Computed values

zincblende ZnSe, (110) surface plane, 12.2 Å film by AM05 -> ionisation energy 5.78 eV; vs lab value: ionisation energy 6.82 eV ((110) face)
AlGaAsSb (space group P3m1), (11-20) surface plane, 4.2 Å film by LDA -> ionisation energy 5.61 eV